Calculated properties

We ran CHGNet 0.3.0+D3(BJ) (machine-learned potential) on monoclinic NbTaO5 (Pm) (remark: doubtful) and found that its mean atomic volume is 14 Å³ per atom.

When unstrained PtCo (P4/mmm) is measured, the saturation moment per atom is 1.2 μB (magnetization). When hexagonal PtCo (P-6m2) (with the lattice vectors of CoCu) is calculated with DFT (LDA), the magnetic moment per atom is 1.0 Bohr magnetons per atom.

When HfTiV2O8 (P2) (+1.6% biaxial strain in the (001) plane) is calculated with DFT-PBE, the mean atomic volume is 12 Å³ per atom.

When tetragonal Mg2KRbF6 (P4/mmm) (-2.4% (001) biaxial strain) is calculated with DFT-PBEsol, the cell length a is 3.924 angstrom, the lattice parameter c is 8.173 angstrom, the density is 3.790 g/cm3, the ⟨d_NN⟩ is 2.141 angstrom, the shortest K nearest-neighbour distance is 2.774 angstrom and the longest K–X distance (X = first-shell neighbor) is 2.801 angstrom.

When BiS2 (C2/m) (+2% biaxial strain in the (001) plane, other dimensions held) is calculated with PBE+D3(BJ), the ⟨d_NN⟩ is 2.457 angstrom, the shortest S nearest-neighbour distance is 2.061 angstrom and the longest S–X distance (X = first-shell neighbor) is 2.853 angstrom.

As measured, SiC (P3m1) at ambient pressure has a volume of 10.34 Å³/atom (diffraction). We ran GFN1-xTB (tight binding) on 10H-SiC (P3m1) (at 5 gigapascals) and found that its mean atomic volume is 11 Å³ per atom.

When rhombohedral AlGa4InP6 (R3) (+2% (0001) biaxial strain) is calculated with DFT-PBEsol, the E_strained − E_unstrained is 9.190 meV/atom and the average in-plane stress (σ_xx + σ_yy)/2 (tensile > 0) is 3.422 GPa.

When monoclinic NiCo2FeB4 (Pm) is calculated with DFT-PBE (remark: doubtful), the D(E) averaged from about 0.2 eV below to about 0.2 eV above E_F is 0.232 states/eV per atom.

We ran DFT (LDA) on MgZrAs2 (R-3m) and found that its D(E) averaged from about 0.2 eV below to about 0.2 eV above E_F is 0.213 states/eV per atom and its average Fermi velocity is 6.142 10⁵ m/s.

We ran DFT-PBEsol on tetragonal TiCoRuSi6 (I4mm) and found that its D(E) averaged from about 0.2 eV below to about 0.2 eV above E_F is 0.442 states/eV per atom.

We ran DFT-PBE on tetragonal Ca2Hg2AsSb (P4mm) and found that its density is 5.889 g/cm3, its ⟨d_NN⟩ is 2.851 angstrom, its cell length a is 5.676 angstrom, its lattice parameter c is 5.934 angstrom and its average first-shell bond length around the Hg site is 2.776 angstrom.

We ran PBE+D3(BJ) on monoclinic ZrCl4 (P2/c) ((001) plane strained biaxially by -3.6%, remaining dimensions unchanged) and found that its total (electronic + ionic) dielectric constant is 7.

We ran DFT-PBE on tetragonal AlLaBaO4 (I4mm) and found that its mean atomic volume is 14 Å³ per atom.

Experimentally, CdTe (F-43m) has a band gap of 1.5 eV (bulk). We ran HSE06@PBE on hexagonal CdTe (P6422) and found that its calculated band gap is 0.8 eV.

Experimentally, unstrained Ge2Sb2Te5 (trigonal, P-3m1) has a density of 6.441 g/cm³ (X-ray density). When monoclinic Ge2Sb2Te5 (Cm) (under uniaxial strain of +3% in the [001] direction) is calculated with DFT-PBE, the cell length a is 13.89 angstrom, the unit-cell edge length b is 6.117 angstrom, the lattice parameter c is 9.938 angstrom, the density is 5.774 g/cm3, the ⟨d_NN⟩ is 2.852 angstrom and the shortest Ge nearest-neighbour distance is 2.734 angstrom.

In the lab, Pt2Si (I4/mmm) shows a volume of 15.49 Å³/atom (diffraction). When Pt2Si (Fm-3m) is calculated with DFT-PBEsol, the mean atomic volume is 15 Å³ per atom.

When rhombohedral VMnN2 (R-3m) (-3% strain along [11-20], no Poisson relaxation) is calculated with DFT-PBE, the magnetic moment per atom is 0.8 Bohr magnetons per atom.

As measured, ZnF2 (P42/mnm) has a volume of 11.56 Å³/atom (diffraction). We ran r2SCAN+D4 on alpha-PbO2-type ZnF2 and found that its mean atomic volume is 11 Å³ per atom.

When hexagonal AlWTiC (P-6m2) (ordering with P-6m2 symmetry, 0% of pairs unlike) is calculated with DFT (LDA), the density is 8.593 g/cm3, the ⟨d_NN⟩ is 2.261 angstrom, the cell length a is 2.999 angstrom and the lattice parameter c is 26.86 angstrom.

When trigonal ordered Sc0.5Al0.5N (P3m1) (at 5 gigapascals) is calculated with PET-OMat-S (machine-learned potential), the isotropic shear modulus μ (Hill approximation) is 61.82 GPa, the Young's modulus (Voigt–Reuss–Hill average) is 165.5 GPa, the second-order elastic constant C11 is 269.8 GPa, the second-order elastic constant C12 is 133.0 GPa, the second-order elastic constant C13 is 138.4 GPa and the second-order elastic constant C33 is 197.9 GPa.

When hexagonal VY2N2O2 (P-6m2) (at 2.5 gigapascals) is calculated with DFT-PBE, the mean atomic volume is 13 Å³ per atom.

When Mn21B6Sn2 (Fm-3m) is calculated with DFT-PBE, the E_f is -0.1 eV/atom.

We ran MACE-MPA-0 (machine-learned potential) on WSeO6 (Fm-3m) and found that its θ_D^el is 625.2 K.

When Ti2PtPdSi4 (Pm) (at 2.5 GPa) is calculated with DFT-PBE, the mean atomic volume is 15 Å³ per atom.